Within GGA-PBEsol, orthorhombic Ge1 Rh2 Sb1 [Pmc21, No. 26] (remark: without LO-TO splitting) is found to have a maximum zone-center phonon frequency (no LO-TO splitting) of 262 cm^-1.
orthorhombic Cu2 S2 Te2 V1 [Cmm2, No. 35] was studied in HSE06+D3(BJ), where its average volume per atom equals 22 Å^3/atom.
trigonal C1 Ta1 Zr1 [P31m, No. 157] was studied in SevenNet-0 (machine-learned potential), where its Voigt–Reuss–Hill shear modulus equals 52.14 GPa, its VRH-averaged elastic modulus E equals 144.6 GPa, its C11 equals 278.2 GPa, its C12 equals 178.0 GPa, its C13 equals 184.6 GPa and its C33 equals 267.6 GPa.
Within HSE06+BSE, trigonal Be1 S1 [P-3m1, No. 164] is found to have a binding energy of the first direct exciton of 0.691 eV, an E_X (lowest bright state) of 5.266 eV and a real part of the complex refractive index at 589 nm with excitonic effects of 2.318.
Within GGA-PBEsol, tetragonal Ba1 Li1 N1 [P42/mmc, No. 131] is found to have a min. optical phonon freq. at Γ (imag. as negative) of 85.41 cm^-1.
Within MS-B86bl, theta-Al2O3 [C2/m, No. 12] (uniaxial strain ∥ [010]: -1%) is found to have a strain energy of 1.131 meV/atom and a uniaxial stress σ (positive in tension) of -3.545 GPa.
trigonal F6 Hg1 In1 Rb1 [P312, No. 149] was studied in r²SCAN, where its crystallographic density D_x equals 4.823 g cm⁻³, its mean nearest-neighbor separation equals 2.195 Å, its a equals 5.944 Å and its mean bond length between the In site and its 6 nearest neighbours equals 2.087 Å.
Within rVV10, monoclinic S3 Se3 Sn1 W2 [Cm, No. 8] (+1.6% isotropic strain within the (001) plane) is found to have a strain energy of 3.068 meV/atom and an average in-plane stress (σ_xx + σ_yy)/2 (tensile > 0) of 1.329 GPa.
trigonal Hf2 S3 Se3 Sn1 [P3m1, No. 156] was studied in HSE06+D3(BJ), where its theoretical direct gap E_g,dir equals 1.953 eV.
Within BEEF-vdW, monoclinic Hf1 Li2 Se5 Sr2 [C2/m, No. 12] (biaxially strained by -1.5% in the (001) plane, cell otherwise fixed) is found to have a strain energy of 4.002 meV/atom and an average in-plane stress (σ_xx + σ_yy)/2 (tensile > 0) of -1.718 GPa.
Within r²SCAN, rhombohedral Bi2 O6 Sr1 Zr1 [R3, No. 146] (under an applied pressure of 2 GPa) is found to have an a of 6.002 Å, a unit-cell edge length c of 14.82 Å, a crystallographic density D_x of 7.464 g cm⁻³, a mean nearest-neighbor separation of 2.181 Å, a shortest O–neighbor distance in the first coordination shell of 2.053 Å and a longest O–neighbour distance in the first coordination sphere of 2.403 Å.
rhombohedral Cs1 I6 Lu1 Rb2 [R3, No. 146] was studied in PET-MAD-S 1.6+D3(BJ) (machine-learned potential) (remark: without LO-TO splitting), where its maximum zone-center phonon frequency (no LO-TO splitting) equals 121 cm^-1.
KNa2As [R3m] was studied in PET-MAD-S 1.6 (machine-learned potential), where its formation enthalpy equals -0.5 eV atom⁻¹.
Within PBEsol+SOC, cubic Al1 Ir1 Li1 Zr1 [F-43m, No. 216] (using the ZrIrCuAl cell parameters) is found to have a density of states within about 0.2 eV of the Fermi energy of 0.918 states/eV per atom.
Within r²SCAN, orthorhombic ordered BaMgSe0.5S1.5 [Pmm2, No. 25] (uniaxial strain ∥ [001]: -1%) is found to have an a of 4.304 Å, a length of lattice vector b of 5.095 Å, a unit-cell edge length c of 9.536 Å, a crystallographic density D_x of 3.958 g cm⁻³, a mean nearest-neighbor separation of 2.674 Å and a shortest Mg–neighbor distance in the first coordination shell of 2.461 Å.
rhombohedral Cr1 F3 O3 Rb3 [R3, No. 146] was studied in GGA-PBEsol, where its C33 equals 42.89 GPa, its C44 equals 13.85 GPa, its Poisson's ratio from the Hill-averaged bulk and shear moduli equals 0.345, its longitudinal sound speed in the polycrystalline material equals 3.506 km s⁻¹, its speed of sound (shear waves, polycrystal) equals 1.706 km s⁻¹ and its elastic Debye temperature θ_D equals 219.2 K.
tetragonal Ba1 Ge2 La1 Ru2 [P4mm, No. 99] was studied in HSE, where its theoretical band-gap energy equals 0.0 eV.
monoclinic Bi1 O4 Sc1 [C2/c, No. 15] was studied in r²SCAN, where its average electron effective mass equals 0.39 m_0.
massicot (PbO) was studied in DFT-LDA, where its average volume per atom equals 18 Å^3/atom. When it is measured, the volume is 19.30 Å³/atom (diffraction).
Within GGA-PBEsol, orthorhombic La2 Pd1 Si1 [Amm2, No. 38] (using the La2CuSi cell parameters) is found to have a resistivity ρ at 300 K of 170 uOhm cm.
trigonal O9 Sn2 Sr3 Ti1 [P-3m1, No. 164] was studied in r²SCAN-L, where its average electron effective mass equals 1.01 m_0.
monoclinic Au1 Pd1 [C2/m, No. 12] was studied in HSE12s, where its average volume per atom equals 16 Å^3/atom.
Within r²SCAN, cubic Ba2 Fe1 O6 Ta1 [Fm-3m, No. 225] (remark: not the ground state) is found to have a theoretical band-gap energy of 1.2 eV.
Within r²SCAN, monoclinic O3 W1 [P21/c, No. 14] is found to have an average volume per atom of 13 Å^3/atom. When O3 W1 (P4/nmm) is measured, the volume is 13.83 Å³/atom (diffraction).
Within BEEF-vdW, Y3IrZn2 [P4/mmm] is found to have a theoretical band-gap energy of 0.0 eV.
tetragonal N2 Si1 Zn1 [I-42d, No. 122] (-2% isotropic strain within the (110) plane) was studied in r²SCAN, where its ε_zz (z normal to the (110) plane) equals 1.319 %.
Within GGA-PBEsol, ZrTa2Nb3 [P4/mmm] is found to have a resistivity ρ at 300 K of 40 uOhm cm.
Within GGA-PBEsol, rhombohedral Bi1 Hf2 Na1 O6 [R3, No. 146] is found to have an average volume per atom of 13 Å^3/atom.
orthorhombic ordered La2PtSi2.5Ge0.5 [Fmm2, No. 42] was studied in r²SCAN, where its formation enthalpy equals -1.1 eV atom⁻¹.
Within PBEsol+D3(BJ), chalcopyrite MgGeP2 (under an applied pressure of 1.5 GPa) is found to have a theoretical direct gap E_g,dir of 1.214 eV. As measured, MgGeP2 (sphalerite, F-43m) at ambient pressure has a band gap of 2.0 eV.
cubic V [Im-3m, No. 229] was studied in DFT-LDA, where its density of states within about 0.4 eV of the Fermi energy equals 1.584 states/eV per atom.
rhombohedral ordered Sn0.9Si0.1 [R3m, No. 160] was studied in GFN1-xTB (tight binding), where its average volume per atom equals 33 Å^3/atom.